Relaxed structures from a DFT study of interstitial Ta in ZnS (F-43m)

They can include metastable forms and reference structures, such as a clean host or a free molecule. Learned potentials proposed many of the starting structures, and made any amorphous part.

A periodic cell (S64TaZn64, charge +2, atomic moments summing to 2.1 μB), relaxed in r2SCAN:
129
Lattice="-10.7802 0 10.7802 0 10.7802 10.7802 -10.7802 10.7802 0" pbc="T T T"
Zn -0.017 0.019 0.014
Zn -2.688 2.69 0.008
Zn -5.37 5.367 0.004
Zn -8.124 8.119 0.018
Zn -2.683 0.018 2.681
Zn -5.38 2.699 2.697
Zn -0.011 2.689 2.686
Zn -8.079 5.393 2.705
Zn -2.699 5.378 2.7
Zn -10.779 8.094 2.696
Zn -5.395 8.077 2.706
Zn -8.097 10.777 2.7
S -4.042 4.037 4.044
S -6.738 6.733 4.049
S -9.435 9.428 4.041
S -12.125 12.127 4.045
Zn -5.353 0.022 5.356
Zn -8.081 2.707 5.394
Zn -2.696 2.697 5.382
Zn -10.77 5.393 5.396
Zn -5.39 5.387 5.389
Zn -0.009 5.364 5.373
Zn -13.457 8.118 5.352
Zn -8.087 8.085 5.388
Zn -2.708 8.077 5.395
Zn -10.776 10.777 5.38
Zn -5.397 10.769 5.396
Zn -8.112 13.469 5.365
S -6.737 4.044 6.738
S -9.426 6.733 6.737
S -4.05 6.733 6.739
S -12.125 9.421 6.734
S -6.737 9.421 6.737
S -14.827 12.127 6.738
S -9.423 12.123 6.733
S -12.127 14.826 6.737
Zn -10.822 13.427 8.05
Zn -8.123 0.023 8.121
Zn -10.78 2.698 8.094
Zn -5.395 2.706 8.082
Zn -13.472 5.367 8.103
Zn -8.086 5.387 8.086
Zn -2.707 5.393 8.08
Zn -10.769 8.077 8.08
Zn -5.389 8.085 8.087
Zn -0.023 8.119 8.125
Zn -13.429 10.821 8.05
Zn -8.079 10.768 8.079
Zn -2.701 10.777 8.095
Zn -5.369 13.471 8.107
Zn -15.984 8.297 8.265
Zn -8.283 15.989 8.29
S -9.434 4.037 9.432
S -12.129 6.728 9.422
S -6.737 6.733 9.426
S -9.426 9.423 9.426
S -4.04 9.428 9.435
S -17.521 12.127 9.428
S -12.125 12.121 9.446
S -6.732 12.125 9.423
S -14.827 14.824 9.43
S -12.13 17.514 9.428
S -14.714 9.535 9.543
S -9.54 14.709 9.541
Zn -8.096 2.698 10.779
Zn -10.777 5.378 10.775
Zn -5.396 5.393 10.77
Zn -13.433 8.041 10.823
Zn -8.08 8.078 10.768
Zn -2.697 8.093 10.779
Zn -16.209 10.821 10.826
Zn -10.769 10.765 10.771
Zn -5.38 10.776 10.775
Zn -8.046 13.429 10.823
Zn -13.486 13.481 10.77
Zn -10.825 16.2 10.826
S -12.129 4.045 12.127
S -14.833 6.727 12.128
S -9.423 6.729 12.127
S -17.523 9.421 12.131
S -12.128 9.435 12.128
S -6.733 9.421 12.125
S -20.212 12.128 12.132
S -14.812 12.122 12.13
S -9.442 12.122 12.126
S -4.046 12.128 12.124
S -17.522 14.827 12.129
S -12.128 14.803 12.129
S -6.733 14.827 12.127
S -14.829 17.516 12.127
S -9.427 17.516 12.13
S -12.129 20.211 12.129
Zn -10.824 8.04 13.432
Zn -8.046 10.821 13.431
Zn -16.209 13.428 13.432
Zn -13.43 16.201 13.43
Zn -8.11 5.363 13.468
Zn -5.354 8.116 13.459
Zn -13.486 10.765 13.485
Zn -10.769 13.481 13.485
S -9.542 9.535 14.713
S -14.715 14.708 14.715
S -12.128 6.728 14.834
S -14.83 9.423 14.83
S -17.524 12.124 14.833
S -12.129 12.123 14.811
S -6.734 12.127 14.829
S -20.219 14.819 14.821
S -9.428 14.825 14.827
S -12.126 17.516 14.829
S -14.814 20.222 14.813
S -17.514 17.521 14.868
Zn -8.278 8.292 15.991
Zn -15.979 15.988 15.96
Zn -10.827 10.821 16.206
Zn -13.433 13.428 16.207
S -12.132 9.421 17.521
S -14.833 12.125 17.523
S -9.428 12.128 17.518
S -12.13 14.827 17.521
S -17.52 14.876 17.516
S -20.169 17.519 17.53
Ta -17.519 17.522 17.518
S -14.872 17.521 17.507
S -17.519 20.177 17.518
S -12.133 12.128 20.21
S -14.821 14.819 20.215
S -17.526 17.523 20.167
S -20.225 20.223 20.224

A periodic cell (S64TaZn64, charge +4, atomic moments summing to 0.7 μB), relaxed in r2SCAN:
129
Lattice="-10.7802 0 10.7802 0 10.7802 10.7802 -10.7802 10.7802 0" pbc="T T T"
Zn -2.697 2.695 0.009
Zn -0.23 0.227 0.218
Zn -5.168 5.165 0.214
Zn -8.098 8.095 0.246
Zn -2.695 0.008 2.695
Zn -5.382 2.695 2.694
Zn -0.01 2.694 2.695
Zn -8.08 5.391 2.729
Zn -2.696 5.38 2.695
Zn -10.781 8.089 2.733
Zn -5.393 8.076 2.729
Zn -8.091 10.779 2.732
S -4.042 4.038 4.041
S -6.741 6.737 4.042
S -9.43 9.427 4.043
S -12.129 12.126 4.041
Zn -5.165 0.225 5.17
Zn -0.226 5.164 5.173
Zn -2.695 2.694 5.38
Zn -8.073 2.768 5.362
Zn -10.769 5.4 5.394
Zn -5.394 5.393 5.386
Zn -13.403 8.097 5.364
Zn -8.086 8.084 5.402
Zn -2.769 8.072 5.362
Zn -10.778 10.777 5.386
Zn -5.402 10.767 5.394
Zn -8.098 13.402 5.364
S -6.739 4.054 6.737
S -9.431 6.736 6.734
S -4.058 6.737 6.737
S -12.113 9.428 6.738
S -6.74 9.427 6.734
S -9.431 12.109 6.738
S -14.808 12.139 6.768
S -12.142 14.805 6.768
Zn -8.08 0.384 8.082
Zn -10.796 2.76 8.095
Zn -5.375 2.76 8.074
Zn -13.412 5.377 8.096
Zn -8.085 5.412 8.085
Zn -2.762 5.374 8.074
Zn -15.793 8.1 8.076
Zn -10.757 8.085 8.084
Zn -5.415 8.084 8.086
Zn -0.382 8.077 8.081
Zn -13.411 10.795 8.075
Zn -8.086 10.754 8.085
Zn -2.761 10.792 8.093
Zn -10.794 13.41 8.076
Zn -5.38 13.411 8.094
Zn -8.094 15.797 8.083
S -9.431 4.054 9.434
S -12.112 6.737 9.434
S -6.74 6.736 9.437
S -9.431 9.427 9.437
S -4.058 9.428 9.433
S -6.74 12.109 9.434
S -14.754 9.473 9.491
S -12.125 12.123 9.455
S -17.475 12.195 9.49
S -14.824 14.821 9.455
S -9.474 14.751 9.488
S -12.198 17.472 9.487
Zn -8.098 2.768 10.809
Zn -10.778 5.392 10.785
Zn -5.402 5.4 10.776
Zn -13.403 8.072 10.808
Zn -8.085 8.084 10.769
Zn -2.769 8.096 10.807
Zn -16.139 10.812 10.806
Zn -10.769 10.767 10.776
Zn -5.394 10.776 10.785
Zn -8.073 13.402 10.806
Zn -13.475 13.475 10.787
Zn -10.812 16.139 10.804
S -12.13 4.038 12.129
S -9.43 6.737 12.129
S -14.812 6.758 12.134
S -12.114 9.443 12.145
S -6.741 9.426 12.129
S -17.491 9.457 12.134
S -20.189 12.135 12.135
S -14.813 12.136 12.141
S -9.447 12.113 12.142
S -4.042 12.126 12.13
S -17.505 14.834 12.146
S -12.138 14.811 12.139
S -6.761 14.809 12.134
S -14.835 17.501 12.143
S -9.46 17.487 12.135
S -12.139 20.186 12.135
Zn -8.092 5.391 13.442
Zn -10.779 8.076 13.441
Zn -5.39 8.089 13.439
Zn -8.08 10.78 13.438
Zn -13.476 10.783 13.476
Zn -16.168 13.476 13.477
Zn -10.784 13.475 13.475
Zn -13.476 16.166 13.476
S -12.141 6.758 14.815
S -14.837 9.442 14.806
S -9.461 9.458 14.817
S -17.505 12.113 14.809
S -12.138 12.136 14.812
S -6.763 12.138 14.813
S -20.191 14.807 14.816
S -14.814 14.812 14.814
S -9.447 14.833 14.807
S -17.492 17.489 14.818
S -12.116 17.501 14.809
S -14.811 20.187 14.815
Zn -8.076 8.094 15.923
Zn -10.812 10.811 16.145
Zn -16.141 16.14 16.149
Zn -13.477 13.475 16.164
S -12.195 9.47 17.462
S -14.826 12.123 17.496
S -9.475 12.193 17.463
S -17.481 14.755 17.467
S -12.128 14.823 17.497
S -14.758 17.476 17.467
S -20.259 17.466 17.608
S -17.472 20.257 17.598
Ta -18.866 18.863 18.841
S -17.492 17.489 20.118
S -20.242 20.235 20.123
S -12.144 12.139 20.18
S -14.811 14.806 20.182

A periodic cell (S27TaZn27, atomic moments summing to 0.7 μB), relaxed in r2SCAN with forces of up to 0.26 eV/Å left:
55
Lattice="-8.0852 0 8.0852 0 8.0852 8.0852 -8.0852 8.0852 0" pbc="T T T"
Zn -0.04 2.717 2.728
Zn -2.72 5.376 2.726
Zn -8.077 5.478 2.804
S -4.196 4.004 3.915
S -9.461 9.376 4.016
S -6.707 6.778 4.107
Zn -2.921 2.535 5.181
Zn -5.377 5.38 5.397
Zn -2.692 8.033 5.439
Zn -8.124 8.059 5.396
Zn -5.405 10.756 5.427
S -9.909 12.357 6.116
S -6.759 4.04 6.732
S -9.472 6.71 6.737
S -6.722 9.332 6.712
S -12.169 9.403 6.748
S -4.067 6.714 6.79
Ta -8.477 12.956 7.762
Zn -8.237 10.505 7.966
Zn -8.065 0.218 8.129
Zn -5.409 2.718 8.075
Zn -8.117 5.379 8.088
Zn -13.411 5.477 8.106
Zn -5.422 8.031 8.075
Zn -10.812 8.058 8.085
Zn -2.737 10.804 8.086
Zn -10.953 13.404 8.221
S -9.462 4.032 9.446
S -6.768 6.712 9.435
S -4.087 9.41 9.394
S -12.11 6.773 9.484
S -9.507 9.346 9.473
S -14.781 9.511 9.506
S -12.217 12.077 9.528
S -6.695 12.334 9.502
S -9.315 14.951 9.459
Zn -5.5 10.732 10.684
Zn -5.44 5.394 10.787
Zn -13.465 8.12 10.822
Zn -8.111 8.074 10.752
Zn -2.758 8.085 10.761
Zn -10.787 10.764 10.799
S -9.436 6.776 12.082
S -6.79 9.423 12.106
S -14.782 12.093 12.117
S -9.453 12.152 12.116
S -12.166 14.819 12.125
S -12.104 9.415 12.191
Zn -7.994 5.44 13.293
Zn -5.411 8.121 13.443
Zn -8.111 10.807 13.455
Zn -10.819 13.47 13.47
S -9.462 9.474 14.816
S -12.171 12.148 14.836
S -14.836 14.935 14.908

A periodic cell (S27TaZn27, atomic moments summing to 0.7 μB), relaxed in r2SCAN with forces of up to 0.19 eV/Å left:
55
Lattice="-8.0852 0 8.0852 0 8.0852 8.0852 -8.0852 8.0852 0" pbc="T T T"
Zn -5.345 2.736 2.653
Zn -2.675 5.359 2.698
Zn -5.433 8.015 2.697
S -9.301 9.314 3.865
S -3.963 3.965 4.03
S -6.731 6.6 4.02
Zn -10.487 10.69 5.176
Zn -5.346 0.094 5.347
Zn -8.043 8.039 5.333
Zn -5.334 5.301 5.359
Zn -10.771 5.423 5.377
Zn -2.689 8.043 5.382
S -6.58 9.319 6.593
S -6.76 4.04 6.736
S -4.102 6.739 6.709
S -9.447 6.775 6.725
S -9.369 12.793 6.659
S -12.259 9.375 6.968
Ta -10.332 10.97 7.648
Zn -7.86 10.713 7.801
Zn -8.096 5.431 8.05
Zn -5.42 13.442 8.036
Zn -0.028 8.031 8.056
Zn -5.355 8.09 8.072
Zn -5.566 2.68 8.16
Zn -2.818 5.568 8.178
Zn -10.876 7.925 8.152
S -9.419 4.046 9.385
S -6.745 6.777 9.402
S -4.024 9.437 9.394
S -6.72 12.055 9.361
S -12.197 6.604 9.475
S -14.884 9.349 9.459
S -12.21 12.099 9.483
S -9.434 14.819 9.478
S -9.697 9.361 9.553
Zn -8.065 2.72 10.706
Zn -2.706 8.092 10.728
Zn -8.067 8.175 10.719
Zn -8.076 13.391 10.709
Zn -5.432 5.468 10.804
Zn -10.885 10.771 10.922
S -9.413 6.808 12.021
S -6.723 9.486 12.092
S -14.801 12.114 12.087
S -9.453 12.121 12.124
S -12.116 14.86 12.117
S -12.185 9.347 12.151
Zn -7.9 5.601 13.273
Zn -13.425 10.796 13.428
Zn -8.097 10.784 13.467
S -9.428 9.398 14.799
S -12.109 12.131 14.784
S -14.732 14.901 14.782
Zn -10.766 10.779 16.127

A periodic cell (S64TaZn64, charge +4, atomic moments summing to 0.7 μB), relaxed in r2SCAN with forces of up to 0.12 eV/Å left:
129
Lattice="-10.7802 0 10.7802 0 10.7802 10.7802 -10.7802 10.7802 0" pbc="T T T"
Zn -2.695 2.695 0.001
Zn -5.386 2.694 2.693
S -4.056 4.053 4.035
S -6.731 6.712 4.019
S -12.176 12.178 4.017
S -9.565 9.394 4.078
Zn -2.722 2.769 5.407
Zn -5.353 5.393 5.397
Ta -10.928 8.068 5.403
Zn -7.852 8.087 5.389
Zn -10.788 11.154 5.437
S -6.746 4.04 6.714
S -9.54 6.746 6.718
S -4.04 6.738 6.736
S -14.843 12.144 6.715
S -12.128 14.834 6.742
S -6.73 9.456 6.765
S -9.367 12.201 6.791
S -12.031 9.529 6.858
Zn -5.404 2.701 8.093
Zn -2.703 5.391 8.085
Zn -5.353 8.077 8.083
Zn -18.863 10.776 8.085
Zn -8.054 10.812 8.12
Zn -10.793 13.541 8.109
Zn -7.897 5.171 8.304
Zn -13.707 11.007 8.309
Zn -10.789 8.128 8.472
S -9.475 4.026 9.446
S -6.745 6.76 9.435
S -14.836 9.405 9.449
S -4.055 9.439 9.422
S -17.524 12.127 9.436
S -6.721 12.136 9.445
S -14.832 14.822 9.432
S -9.412 14.82 9.436
S -12.128 17.511 9.42
S -12.168 6.702 9.496
S -9.366 9.48 9.515
S -12.105 12.142 9.451
Zn -2.721 8.067 10.707
Zn -10.794 16.148 10.718
Zn -8.085 2.701 10.774
Zn -16.164 5.387 10.781
Zn -10.77 5.378 10.847
Zn -5.403 5.381 10.776
Zn -16.168 10.788 10.777
Zn -10.796 10.8 10.847
Zn -5.386 10.782 10.783
Zn -13.494 13.478 10.779
Zn -8.079 13.474 10.784
Zn -13.499 8.1 10.851
Zn -8.059 8.068 10.859
S -12.14 4.039 12.132
S -14.835 6.73 12.138
S -9.432 6.734 12.146
S -17.511 9.403 12.119
S -12.128 9.43 12.144
S -6.721 9.44 12.142
S -20.254 12.139 12.114
S -14.826 12.124 12.13
S -9.418 12.125 12.131
S -4.042 12.13 12.124
S -17.524 14.818 12.127
S -12.107 14.806 12.115
S -6.722 14.811 12.12
S -14.842 17.54 12.111
S -9.368 17.466 12.053
S -12.177 20.235 12.076
Zn -10.788 18.819 13.104
Zn -18.616 11.042 13.215
Zn -13.704 15.953 13.256
Zn -8.055 16.138 13.445
Zn -10.776 2.752 13.475
Zn -13.469 5.401 13.484
Zn -16.129 8.091 13.482
Zn -10.78 8.085 13.501
Zn -5.432 8.072 13.479
Zn -13.48 10.777 13.478
Zn -8.09 10.771 13.486
Zn -2.717 10.804 13.452
Zn -10.797 13.41 13.456
Zn -16.168 13.479 13.468
Zn -18.863 16.17 13.48
S -12.031 17.397 14.725
S -12.128 6.734 14.825
S -14.816 9.426 14.829
S -9.428 9.428 14.825
S -12.128 12.11 14.824
S -6.722 12.114 14.813
S -9.367 14.738 14.774
S -20.214 14.836 14.827
S -17.52 17.515 14.83
S -14.836 20.234 14.801
S -17.509 12.136 14.854
S -14.836 14.805 14.85
Zn -10.787 15.785 16.127
Zn -10.78 5.411 16.176
Zn -13.459 8.083 16.172
Zn -8.1 8.083 16.173
Zn -16.128 10.775 16.166
Zn -10.78 10.755 16.171
Zn -5.434 10.778 16.183
Zn -13.498 13.406 16.156
Zn -8.06 13.397 16.187
Zn -18.84 13.553 16.158
Zn -16.208 16.169 16.165
Zn -13.739 18.877 16.19
S -12.128 9.428 17.519
S -14.833 12.117 17.525
S -9.432 12.108 17.52
S -17.497 14.829 17.53
S -20.207 17.513 17.521
S -17.52 20.205 17.519
S -12.169 14.759 17.551
S -14.831 17.485 17.551
Zn -10.78 8.08 18.845
Zn -13.468 10.771 18.855
Zn -10.771 13.409 18.876
Zn -16.163 13.476 18.87
Zn -13.487 16.14 18.896
Zn -18.865 16.177 18.859
Zn -16.21 18.871 18.868
S -12.141 12.123 20.214
S -14.819 14.816 20.219
S -17.497 17.504 20.206
S -20.215 20.208 20.198
Zn -10.777 10.78 21.503
Zn -18.84 18.878 21.483

A periodic cell (S27TaZn27, charge +4, atomic moments summing to 0.7 μB), relaxed in r2SCAN:
55
Lattice="-8.0852 0 8.0852 0 8.0852 8.0852 -8.0852 8.0852 0" pbc="T T T"
S -3.973 3.973 3.95
S -9.562 9.539 3.938
S -6.751 6.755 4.181
Zn -5.218 5.232 5.18
Zn -8.301 8.313 5.189
Zn -10.799 10.811 5.458
S -6.751 4.167 6.737
S -9.36 6.759 6.743
S -4.154 6.757 6.708
S -6.777 9.391 6.71
S -12.159 9.453 6.726
S -9.456 12.173 6.727
Ta -6.753 6.768 6.845
Zn -8.09 0.023 8.07
Zn -13.516 5.445 8.072
Zn -10.857 8.185 8.139
Zn -5.116 8.487 8.094
Zn -13.448 10.778 8.126
Zn -8.174 10.879 8.134
Zn -10.766 13.467 8.133
Zn -8.38 5.15 8.218
S -6.796 6.75 9.247
S -12.162 6.767 9.426
S -14.845 9.452 9.427
S -9.458 9.472 9.428
S -12.147 12.156 9.427
S -6.756 12.168 9.421
S -9.438 14.852 9.421
S -3.962 9.557 9.55
S -9.554 3.965 9.565
Zn -13.444 8.176 10.746
Zn -8.155 13.457 10.747
Zn -10.815 5.508 10.783
Zn -16.116 10.794 10.789
Zn -10.804 10.823 10.778
Zn -5.492 10.825 10.774
Zn -13.422 13.433 10.836
Zn -10.803 16.109 10.768
Zn -8.206 8.223 10.866
S -9.445 6.761 12.137
S -12.147 9.473 12.131
S -6.744 9.452 12.135
S -14.862 12.175 12.127
S -9.458 12.155 12.13
S -12.165 14.859 12.131
Zn -10.737 8.197 13.414
Zn -8.157 10.773 13.419
Zn -13.434 10.895 13.403
Zn -10.847 13.459 13.422
Zn -8.092 5.448 13.5
Zn -5.432 8.099 13.495
S -9.443 9.467 14.838
S -12.152 12.165 14.838
S -14.847 14.852 14.828
Zn -10.797 10.825 16.122

A periodic cell (S27TaZn27, charge +5), relaxed in HSE06 with forces of up to 0.14 eV/Å left:
55
Lattice="-8.0852 0 8.0852 0 8.0852 8.0852 -8.0852 8.0852 0" pbc="T T T"
Zn -0.199 0.171 0.178
Zn -2.527 2.495 0.171
Zn -5.409 5.393 0.374
Zn -2.521 0.169 2.503
Zn -0.196 2.497 2.505
Zn -5.389 2.72 2.721
Zn -8.059 5.39 2.726
Zn -2.742 5.361 2.722
Zn -5.414 8.037 2.724
S -4.06 4.03 4.042
S -6.738 6.712 4.048
S -9.442 9.415 4.085
Zn -5.403 0.386 5.382
Zn -8.063 2.72 5.393
Zn -2.74 2.721 5.372
Zn -10.409 5.393 5.377
Zn -5.401 5.373 5.381
Zn -0.402 5.397 5.389
Zn -8.061 8.037 5.372
Zn -2.748 8.041 5.393
Zn -5.408 10.398 5.379
S -6.742 4.032 6.723
S -4.064 6.711 6.72
S -9.408 6.769 6.787
S -6.792 9.382 6.772
S -12.088 9.454 6.783
S -9.475 12.068 6.775
Zn -5.415 2.721 8.045
Zn -8.063 5.359 8.043
Zn -2.744 5.388 8.041
Zn -5.387 8.041 8.038
Zn -10.768 8.101 8.103
Zn -8.111 10.755 8.095
S -9.448 4.069 9.423
S -6.803 6.776 9.385
S -14.786 9.414 9.428
S -9.446 9.434 9.422
S -4.101 9.415 9.427
S -12.097 12.068 9.394
S -9.443 14.754 9.427
S -12.086 6.768 9.461
S -6.79 12.069 9.459
Zn -5.396 5.397 10.383
Zn -8.125 8.106 10.742
Zn -10.776 10.755 10.757
S -9.482 6.776 12.065
S -12.1 9.385 12.077
S -6.802 9.452 12.067
S -9.413 12.068 12.078
S -14.796 12.144 12.157
S -12.173 14.768 12.153
Ta -13.488 13.46 13.468
S -9.444 9.414 14.764
S -12.18 12.149 14.774
S -14.802 14.77 14.783

A periodic cell (S27TaZn27, charge +4, net moment 1 μB), relaxed in HSE06 with forces of up to 0.20 eV/Å left:
55
Lattice="-8.0852 0 8.0852 0 8.0852 8.0852 -8.0852 8.0852 0" pbc="T T T"
Zn -0.171 0.141 0.138
Zn -2.563 2.536 0.121
Zn -5.429 5.403 0.232
Zn -2.554 0.143 2.543
Zn -0.158 2.538 2.552
Zn -5.391 2.733 2.692
Zn -8.053 5.388 2.702
Zn -2.756 5.362 2.686
Zn -5.413 8.031 2.695
S -4.063 4.036 4.034
S -6.736 6.713 4.036
S -9.44 9.415 4.088
Zn -5.399 0.355 5.377
Zn -8.063 2.722 5.393
Zn -2.74 2.721 5.371
Zn -10.435 5.388 5.39
Zn -5.404 5.377 5.381
Zn -0.37 5.379 5.37
Zn -8.06 8.04 5.376
Zn -2.747 8.036 5.39
Zn -5.404 10.42 5.386
S -6.737 4.034 6.735
S -4.067 6.707 6.73
S -9.39 6.762 6.798
S -6.781 9.365 6.787
S -12.101 9.468 6.787
S -9.492 12.081 6.778
Zn -5.411 2.731 8.076
Zn -8.05 5.362 8.075
Zn -2.752 5.388 8.068
Zn -5.388 8.03 8.071
Zn -10.771 8.101 8.095
Zn -8.115 10.755 8.082
S -9.447 4.054 9.421
S -12.115 6.747 9.416
S -6.776 6.751 9.432
S -14.803 9.415 9.427
S -9.442 9.429 9.426
S -4.085 9.42 9.423
S -12.114 12.092 9.438
S -6.776 12.089 9.419
S -9.444 14.769 9.43
Zn -5.381 5.404 10.529
Zn -8.122 8.098 10.757
Zn -10.777 10.752 10.768
S -9.501 6.758 12.056
S -12.11 9.367 12.072
S -6.79 9.468 12.06
S -9.402 12.079 12.073
S -14.852 12.073 12.199
S -12.097 14.831 12.207
Ta -13.488 13.457 13.456
S -12.131 12.091 14.733
S -14.865 14.827 14.723
S -9.447 9.414 14.759

A periodic cell (S27TaZn27, charge +3, net moment 2 μB), relaxed in HSE06:
55
Lattice="-8.0852 0 8.0852 0 8.0852 8.0852 -8.0852 8.0852 0" pbc="T T T"
Zn -2.666 2.671 0.017
Zn -5.442 5.431 0.029
Zn -2.646 0.038 2.65
Zn -8.051 5.431 2.646
Zn -5.376 2.711 2.708
Zn -0.026 2.665 2.67
Zn -2.712 5.385 2.712
Zn -5.428 8.089 2.665
S -4.042 4.038 4.046
S -6.722 6.727 4.039
S -9.44 9.433 4.053
Zn -8.093 8.068 5.317
Zn -5.439 0.039 5.439
Zn -8.062 2.667 5.418
Zn -2.709 2.71 5.381
Zn -5.374 5.385 5.378
Zn -0.033 5.43 5.442
Zn -10.575 5.586 5.555
Zn -5.648 10.622 5.638
S -6.722 4.038 6.727
S -4.03 6.727 6.725
S -12.126 9.436 6.735
S -9.437 12.111 6.739
S -9.334 6.808 6.843
S -6.839 9.288 6.85
Zn -8.085 0.016 8.086
Zn -5.421 2.669 8.07
Zn -8.086 5.294 8.087
Zn -2.642 5.431 8.06
Zn -10.865 8.067 8.078
Zn -5.304 8.066 8.097
Zn -8.085 10.826 8.088
S -6.837 6.81 9.333
S -9.329 9.289 9.329
S -9.448 4.037 9.449
S -14.826 9.442 9.434
S -4.043 9.437 9.441
S -6.732 12.112 9.437
S -9.425 14.828 9.431
S -12.139 6.726 9.451
S -12.096 12.109 9.527
Zn -10.523 10.625 10.536
Zn -5.597 5.582 10.617
Zn -8.078 8.069 10.86
S -9.447 6.728 12.138
S -6.729 9.434 12.123
S -12.128 9.578 12.13
Ta -12.128 12.113 12.13
S -9.502 12.109 12.098
S -12.128 14.729 12.131
S -14.751 12.105 12.163
Zn -10.745 8.092 13.507
S -12.159 12.111 14.732
S -9.428 9.443 14.826
S -14.829 14.828 14.829

A periodic cell (S27TaZn27, charge +2, net moment 3 μB), relaxed in HSE06:
55
Lattice="-8.0852 0 8.0852 0 8.0852 8.0852 -8.0852 8.0852 0" pbc="T T T"
Zn -2.679 2.676 0.003
Zn -5.42 5.417 0.012
Zn -2.668 0.012 2.671
Zn -5.383 2.705 2.705
Zn -8.075 5.417 2.665
Zn -2.704 5.383 2.706
Zn -5.411 8.086 2.676
Zn -8.088 10.759 2.683
S -4.042 4.036 4.046
S -6.728 6.724 4.038
S -9.437 9.432 4.046
Zn -8.082 8.08 5.324
Zn -5.418 0.014 5.42
Zn -2.702 2.705 5.384
Zn -5.382 5.384 5.383
Zn -0.012 5.415 5.424
Zn -2.677 8.088 5.41
Zn -10.599 5.587 5.563
Zn -5.579 10.608 5.588
S -6.728 4.029 6.729
S -4.035 6.723 6.73
S -12.128 9.434 6.734
S -9.438 12.121 6.737
S -9.334 6.817 6.839
S -6.824 9.325 6.833
Zn -8.086 0.01 8.086
Zn -8.085 5.304 8.087
Zn -2.666 5.415 8.079
Zn -10.852 8.079 8.087
Zn -5.314 8.079 8.088
Zn -13.493 10.759 8.084
Zn -8.085 10.837 8.088
S -6.834 6.819 9.337
S -9.342 9.325 9.346
S -9.441 4.029 9.446
S -12.133 6.723 9.445
S -14.825 9.431 9.435
S -4.039 9.434 9.443
S -6.731 12.122 9.441
S -9.428 14.826 9.43
S -12.117 12.123 9.489
Zn -5.574 5.584 10.613
Zn -10.594 10.607 10.584
Zn -8.087 8.08 10.854
S -9.442 6.724 12.138
S -6.731 9.434 12.131
S -12.129 9.487 12.128
S -14.767 12.122 12.146
Ta -12.127 12.128 12.129
S -9.487 12.125 12.115
S -12.127 14.769 12.133
Zn -8.085 10.761 13.491
S -9.432 9.431 14.825
S -12.139 12.128 14.772
S -14.827 14.824 14.829

A periodic cell (S27TaZn27, charge +1, net moment 2 μB), relaxed in HSE06:
55
Lattice="-8.0852 0 8.0852 0 8.0852 8.0852 -8.0852 8.0852 0" pbc="T T T"
Zn -0.038 0.01 0.04
Zn -2.7 2.712 0.013
Zn -5.415 5.434 0.026
Zn -5.401 2.71 2.72
Zn -0.012 2.706 2.704
Zn -2.704 5.4 2.71
S -6.741 6.726 4.044
S -4.049 4.049 4.056
S -9.459 9.442 4.053
Zn -8.08 8.105 5.324
Zn -2.716 2.709 5.405
Zn -5.399 5.391 5.402
Zn -0.021 5.431 5.423
Zn -13.509 8.077 5.431
Zn -10.622 5.585 5.586
Zn -5.592 10.614 5.584
S -6.74 4.022 6.747
S -4.038 6.727 6.744
S -9.317 6.84 6.823
S -12.144 9.434 6.752
S -6.831 9.353 6.838
S -9.461 12.146 6.751
Zn -8.088 5.333 8.099
Zn -10.829 8.089 8.093
Zn -5.317 8.106 8.085
Zn -13.498 10.763 8.122
Zn -8.081 10.875 8.087
Zn -10.801 13.476 8.13
S -6.807 6.837 9.333
S -9.311 9.352 9.324
S -12.129 6.74 9.449
S -9.446 4.045 9.454
S -14.847 9.428 9.46
S -4.046 9.445 9.464
S -12.144 12.097 9.543
S -6.744 12.148 9.467
S -9.465 14.814 9.469
Zn -5.575 5.574 10.635
Zn -10.597 10.592 10.596
Zn -13.482 8.091 10.772
Zn -8.084 8.087 10.84
Zn -8.129 13.475 10.805
Zn -10.802 16.159 10.806
S -12.006 9.411 12.005
S -9.441 6.739 12.138
S -14.862 12.247 12.061
S -6.742 9.435 12.154
Ta -12.235 12.025 12.246
S -9.54 12.1 12.154
S -12.156 14.74 12.17
Zn -10.771 8.095 13.483
Zn -8.119 10.765 13.502
S -9.457 9.43 14.851
S -12.049 12.26 14.865
S -14.857 14.839 14.863

A periodic cell (S27TaZn27, net moment 1 μB), relaxed in HSE06 with forces of up to 0.10 eV/Å left:
55
Lattice="-8.0852 0 8.0852 0 8.0852 8.0852 -8.0852 8.0852 0" pbc="T T T"
Zn -2.7 5.378 2.699
Zn -8.09 10.764 2.709
Zn -2.833 0.108 2.81
Zn -5.37 8.073 2.788
S -6.764 6.639 4.036
S -4.075 4.039 4.056
S -9.444 9.433 4.089
Zn -5.415 0.042 5.407
Zn -8.133 2.692 5.448
Zn -2.771 2.659 5.381
Zn -5.43 5.373 5.442
Zn -8.091 8.018 5.364
Zn -2.785 8.059 5.393
Zn -10.812 5.425 5.451
S -9.212 11.994 6.502
S -6.632 9.294 6.642
S -6.774 4.019 6.778
S -4.026 6.634 6.8
S -9.45 6.747 6.773
S -12.162 9.436 6.779
Zn -13.276 5.407 8.028
Zn -7.982 10.504 7.985
Zn -8.044 0.217 8.076
Zn -5.437 2.698 8.127
Zn -8.114 5.385 8.113
Zn -5.377 8.009 8.099
Zn -10.782 8.111 8.116
Zn -2.704 10.767 8.094
Zn -11.067 13.323 8.309
Ta -8.488 13.293 8.409
S -6.553 12.076 9.228
S -9.4 9.422 9.408
S -4.103 9.442 9.438
S -9.447 4.01 9.453
S -12.106 6.75 9.454
S -6.776 6.739 9.461
S -14.78 9.427 9.496
S -12.321 11.978 9.638
S -9.354 15.214 9.551
Zn -9.967 11.649 9.982
Zn -5.452 5.411 10.814
Zn -8.127 8.099 10.794
Zn -5.424 10.761 10.83
Zn -8.305 13.389 11.041
S -9.455 6.736 12.126
S -12.058 9.379 12.081
S -14.778 12.064 12.117
S -6.787 9.438 12.161
S -12.184 14.825 12.179
S -9.596 12.023 12.318
Zn -8.019 5.396 13.283
Zn -13.371 10.683 13.383
S -9.485 9.407 14.811
S -12.104 12.074 14.787
S -14.876 14.779 14.874
